Calculations on In6S3Se2Te (space group P3m1, #156) with HSE06+D3 yield a calculated band gap E_g of 0.8 eV.

Calculations on rock-salt InP (space group Fm-3m) with HSE yield a calculated band gap E_g of 0.0 eV. When InP (zincblende, F-43m) is measured, the band gap is 1.41 eV (0 K).

With r²SCAN, we obtain for N4Rb2TiW (space group I-4, #82) a calculated band gap E_g of 2.0 eV.

With HSE, we obtain for CuGaPd2 (space group P4/mmm, #123) (-0.8% (001) biaxial strain) a calculated band gap E_g of 0.0 eV.

Calculations on CrCo4Ga3 (space group P4/mmm) with PBEsol+DMFT yield a calculated band gap E_g of 0.0 eV.

Calculations on SrCl2 (space group P63/mmc) with AM05 yield a calculated band gap E_g of 3.7 eV. In experiments on SrCl2 (Fm-3m), the band gap is 7.5 eV (Cl K and L2).

Calculations on Al2Pu (space group Fd-3m, #227) with HISS (remark: not the ground state) yield a calculated band gap E_g of 0.0 eV. Experimentally, it has a band gap of 0 eV (MgCu2 type, metallic, no gap).

Calculations on Al4Mo3 (space group I4/mmm, #139) with AM05 yield a calculated band gap E_g of 0.0 eV.

Calculations on wurtzite ZnTe (space group P63mc) with GGA-PBEsol yield a calculated band gap E_g of 1.3 eV. As measured, ZnTe (P63mc) has a band gap of 2.3 eV (nanostructure, micro-photoluminescence of single nanowires at room temperature).

With GGA-PBEsol, we obtain for ordered In0.75Ga0.25P (space group R-3m, #166) a calculated band gap E_g of 0.0 eV. In the lab, In0.75Ga0.25P (P63mc) shows a band gap of 1.6 eV (nanostructure, 10 K, photoluminescence assigned to band-to-band emission).

With HSE, we obtain for PrSeCl (space group P4/nmm) a calculated band gap E_g of 1.4 eV.

With HSEsol, we obtain for InS6Y3 (space group Cmc2_1, #36) a calculated band gap E_g of 3.0 eV.

With vdW-DF-cx, we obtain for MoS8TiW2 (space group P3m1, #156) (+0.8% (0001) biaxial strain) a calculated band gap E_g of 0.0 eV.

With DFT-LDA, we obtain for OSeSn (space group P3_1, #144) (-1% (0001) biaxial strain) a calculated band gap E_g of 1.0 eV.

Calculations on Ba3MoO6 (space group C2/m, #12) (+6.75% [100]/[010] shear strain) with SCAN0 yield a calculated band gap E_g of 4.4 eV.

Calculations on Cu2Pb4VZr (space group P4mm, #99) with HSE yield a calculated band gap E_g of 0.0 eV.